CdZn2SSe2 (No. 44) by DFT-HSE06 -> average volume per atom 24 Å³/atom
YInGa2N4 (No. 82) by WC (remark: doubtful: it includes the strain energy of another functional's geometry) -> ΔEf -0.6 eV/atom
NiCd3O4 (No. 47) by DFT-HSE06 (remark: doubtful) -> harmonic average of the effective mass of holes over crystal directions 0.698 mₑ
Fr2KIBr2 (No. 12) by DFT-PBEsol -> average volume per atom 47 Å³/atom
Ge (No. 136) by DFT-PBEsol -> G_VRH 34.48 GPa, Hill Young's modulus EH 86.21 GPa, E − E(diamond structure) 98.30 meV atom⁻¹, VRH Poisson's ratio 0.250, empirical Vickers hardness estimate 5.207 GPa [experiment: Ge (Fd-3m): shear modulus 55.3 GPa, Young's modulus 129 GPa, Poisson's ratio 0.278 (close to -s12/s11, cube-axis value), microindentation hardness 800 kgf/mm² (single crystal)]
RbAgSiF6 (No. 149) by DFT-HSE06 -> theoretical lowest direct band-gap energy E_dir 5.399 eV
AuCuCoSn (No. 156), at 15 GPa by DFT-HSE06 -> average volume per atom 15 Å³/atom
In5Zn (No. 12) by HSE12s (remark: doubtful: it relaxed to a cell whose proportions differ from the given one's by over 8%) -> theoretical energy gap 0.0 eV
HfZrCr3Mo (No. 160) by PET-OMat-S (machine-learned potential) -> average volume per atom 16 Å³/atom
Hf2SnS2Se4 (No. 156), +1.5% biaxial strain in the (0001) plane by r2SCAN+D3(BJ) -> average volume per atom 25 Å³/atom
Ni5Si (No. 65) by DFT-PBEsol (remark: without LO-TO splitting) -> highest optical phonon frequency at Γ 328 cm⁻¹
NaBaYWO6 (No. 216) by MS1 -> ΔEf -2.8 eV/atom
AuAg5 (P-62m) by DFT-r2SCAN -> average volume per atom 17 Å³/atom
V3TaRu2 (No. 123) by DFT-r2SCAN -> ρλ figure of merit for c-axis transport 9.093 10⁻¹⁶ Ω m²
BaSrCa2P2O (I4mm), +0.5% uniaxial strain along [001] by HISS -> average volume per atom 25 Å³/atom
Cd3Hg2SSe4 (No. 160) by DFT-PBEsol -> ΔEf -0.4 eV/atom